Simulation summary

When Ba2CaTeO6 (Fm-3m) (at 6 GPa) is calculated with PBE0@PBE, the calculated bandgap is 6.27 eV.

Experiment gives SnSSe (alloy, P-3m1) a band gap of 1.59 eV (nanostructure, diffuse reflectance). When SnSSe (Cm) (Cm order with 50% unlike pairs) is calculated with PBE0, the calculated bandgap is 2.07 eV.

We ran PBE on ordered Ta₀.₄Nb₀.₆N (P-6m2) (-2.4% biaxial strain in the (0001) plane) and found that its calculated bandgap is 0.00 eV.

We ran rVV10 on ordered Sc₀.₂₅Al₀.₇₅N (P-43m) and found that its calculated bandgap is 3.29 eV.

We ran WC on W3Mo2 (Fmmm) (-3% biaxial strain in the (001) plane) and found that its calculated bandgap is 0.00 eV.

When In₃Al₃PAs₅ (P3m1) is calculated with HSE06@PBE, the calculated bandgap is 1.37 eV.

We ran LDA on ZrP₂ (Pnma) (-1% uniaxial strain along [010]) and found that its calculated bandgap is 0.00 eV.

Experiment gives Ga2O3 (R-3c) a band gap of 5.1 eV (α, corundum). We ran HSE06@PBE on corundum-type Ga₂O₃ and found that its calculated bandgap is 4.41 eV.

Experimentally, unstrained KTa0.5Nb0.5O3 (alloy) has a band gap of 3.6 eV. When K2TaNbO6 (P4/mmm) (+1.8% shear strain between [001] and [100]) is calculated with PBEsol0, the calculated bandgap is 3.57 eV.

We ran GW (G0W0 from PBE) on ordered Sc₀.₅In₀.₅N (Pmmn) and found that its calculated bandgap is 2.35 eV.

We ran PBE on ordered Sc₀.₇₅In₀.₂₅N (R-3m) (+3.6% uniaxial strain along [1-100], other dimensions held) and found that its calculated bandgap is 0.67 eV.

We ran optB88-vdW on Ga₂InP₃ (P3m1) (-1.5% biaxial strain in the (0001) plane) and found that its calculated bandgap is 0.91 eV.

When B₃N₂P (P-6m2) is calculated with LAK, the calculated bandgap is 0.23 eV.

Experiment gives unstrained CdS (P63mc) a band gap of 2.58 eV (at 1.3 K). When hexagonal CdS (-2.4% biaxial strain in the (11-20) plane) is calculated with LDA, the calculated bandgap is 1.01 eV.

When ordered In₀.₇₅Al₀.₂₅As (Cm) is calculated with HSE06@PBE, the calculated bandgap is 0.85 eV.

When Sn3Ge3N8 (Imm2) is calculated with HSEsol, the calculated bandgap is 1.65 eV.

When Mg6CuSn (Amm2) is calculated with PBE+D3(BJ), the calculated bandgap is 0.00 eV.

When Si₃P₄ (P6₃/m) (at 0.5 GPa) is calculated with PBE+D3(BJ), the calculated bandgap is 0.00 eV.

We ran PBE on MgZrO₃ (Cm) (-1.2% biaxial strain in the (001) plane) and found that its calculated bandgap is 2.98 eV.

When a two-dimensional (2D) nanosheet of Hf₂PtS₅Se is calculated with HSE06, the calculated bandgap is 1.98 eV.

When ordered Ge₂.₅Si₀.₅N₄ (I-4) (+2.4% biaxial strain in the (001) plane) is calculated with PBE0@PBE, the calculated bandgap is 4.10 eV.

We ran PBE on triclinic CaGe₂O₅ (-1.5% uniaxial strain along [010]) and found that its calculated bandgap is 2.43 eV.

We ran LDA on CdSn₃S₄ (P4mm) (at 6 GPa) and found that its calculated bandgap is 0.00 eV.

We ran PBEsol on Sc5AlN6 (C2/m) (+2% biaxial strain in the (001) plane) (remark: doubtful: the gap is so narrow that the bands may be crossed or inverted) and found that its calculated bandgap is 0.07 eV.